Computed values

## CaAlSi (I41md)
DFT-PBEsol results
lowest ω_opt(Γ) (< 0 if imaginary): 118.0 cm⁻¹
phonon-induced electrical resistivity parallel to the basal plane at 300 K: 99.34 micro-ohm cm
c-axis ρe-ph at 300 K: 106.2 micro-ohm cm
λ: 1.357
average distance an electron travels between collisions at 300 K: 2.084 nm

## BaMgCu2 (R-3m)
DFT (r2SCAN) results
density of states within about 0.2 eV of the Fermi energy: 0.550 states/eV per atom
Fermi velocity averaged over the Fermi surface: 5.605 10⁵ m/s
direction-averaged ωp: 4.878 eV
intraband plasma energy for polarisation parallel to the basal plane: 5.444 eV
intraband plasma energy for polarisation parallel to the c axis: 3.480 eV
directionally averaged resistivity–mean free path product: 14.15 10⁻¹⁶ Ω m²

## GaAg3 (P-6m2), using the AuAg3 cell parameters
hybrid DFT (HSE06) results
calculated band gap: 0.00 eV

## RbTlInNbTe4 (I222)
DFT-PBEsol results
calculated Eg^dir: 0.996 eV

## low quartz (SiO2)
DFT-PBEsol results
total-energy difference E − E_C2221: -0.640 meV atom⁻¹

## CdZn3S3Se (R3m)
DFT (r2SCAN) results
hole effective mass (harmonic mean over directions): 0.408 mₑ

## SrSnO3 (R-3)
DFT-PBEsol results
mean atomic volume: 14.6 Å3/atom
measured: SrSnO3 (Pnma): volume = 13.07 Å³/atom (diffraction)

## TaNbCSe2 (P3m1)
rVV10 results
c33: 75.77 GPa
c44: 18.26 GPa
isotropic Poisson ratio (VRH): 0.239

## GaAl2B2N5 (Imm2), P = 4 GPa
r2SCAN0 results
calculated Eg^dir: 5.241 eV

## Ca3GeF2 (Cmcm)
DFT (r2SCAN) results
mean atomic volume: 21.5 Å3/atom

## AlB2-type ScB2 (P6/mmm), (0001)-plane biaxial strain: -1.6%
TM results
density of states within about 0.2 eV of the Fermi energy: 0.306 states/eV per atom
Fermi velocity averaged over the Fermi surface: 6.225 10⁵ m/s
strain energy per atom: 9.300 meV atom⁻¹
mean in-plane stress (negative in compression): -8.839 GPa

## CaAlGeH (P3m1)
DFT-PBEsol results
remark: without LO-TO splitting
maximum zone-center phonon frequency (no LO-TO splitting): 1231 cm⁻¹

## Zr2NiZn (P4/mmm)
mBEEF results
E_f: -0.32 eV atom⁻¹

## Y2In2Se3S3 (P1)
BEEF-vdW results
mean atomic volume: 26.8 Å3/atom

## Ba3AlO4F (I4/mcm)
SevenNet-0+D3(BJ) (machine-learned potential) results
remark: without LO-TO splitting
maximum zone-center phonon frequency (no LO-TO splitting): 664 cm⁻¹

## MgSeO (P213)
DFT (LDA) results
remark: doubtful
CBM effective mass: 1.06 mₑ